First-principles data

crystal	space group	theory	remark	magnetic moment [μB per atom]	expt.
Ba3GaN3	#176	r2SCANh	-	0.0	-
Pb3CdNb2O9	#8	r2SCAN	-	0.0	-
Cs4Ca3H10	#139	r2SCAN	-	0.0	-
ZrInAl	#141	r2SCAN	-	0.0	-
olivine-type Mg2GeSe4	-	r2SCAN+rVV10	-	0.0	-
ThNi3Si2	#12	r2SCAN	the magnetic order is undecided	0.0	-
CaFe2O4-type strontium yttrium oxide	-	HSEsol	-	0.0	-
Rb2Li2SiO4	#2	r2SCAN	-	0.0	-
Na2NiTiO4	#10	r2SCAN+U	-	0.0	-
CaNb15N16	#42	r2SCAN	-	0.0	-
Re3Se4Br	#14	r2SCAN+rVV10	-	0.0	-
PdSn2	I41/acd	r2SCAN	-	0.0	-
MgZn15Ti16O48	#146	HSEsol	-	0.0	-
Ti2Ni	#227	r2SCAN	the magnetic order is undecided	0.1	-
MnRh2Se4	#12	r2SCAN+rVV10	-	0.0	-
Pb24Ti7SiO40	#1	r2SCANh	-	0.0	-
GdCrO4	I41/amd	r2SCAN	the magnetic order is undecided	0.2	saturation moment per atom = 1.312 μB (powder, 4 K, SQUID magnetometry at 9 T)
Mg32MnPt16Sn15	#42	PBEsol	the magnetic order is undecided	0.1	-
AgSi31	#8	r2SCAN	-	0.0	-
LaNi2B2	#15	r2SCAN	-	0.0	-
In4AsSe3	#139	r2SCAN+rVV10	-	0.0	-
YWO4	#65	r2SCAN	-	0.0	-
Ag2ZnSiTe4	#121	HSE06+D3	-	0.0	-
CoAs2O6	#162	r2SCAN	-	0.0	-
Ba6VO8	#225	r2SCAN	the magnetic order is undecided	0.0	-
Ca4IrO6	#167	r2SCAN	the magnetic order is undecided	0.1	-
InHf6N3	#11	r2SCAN	-	0.0	-
orthorhombic bixbyite manganese sesquioxide	-	r2SCAN+U	-	1.6	-
Ta24W7Bi	#69	r2SCAN	-	0.0	-
HfRhGa2	#63	r2SCAN	-	0.0	-
Y4CoCu3	#6	r2SCAN	-	0.0	-
TaRh6In5	Cmmm	r2SCAN	-	0.0	-